Simulation summary

Task: estimate the r2SCAN+D3(BJ) result for wurtzite ZnTe (P6₃mc, hexagonal).
Answer: computed width of the largest electronic gap close to E_F 1.921 eV and computed highest occupied to lowest unoccupied eigenvalue gap 1.921 eV
In experiments on ZnTe (P63mc), the band gap is 2.3 eV (nanostructure, micro-photoluminescence of single nanowires at room temperature).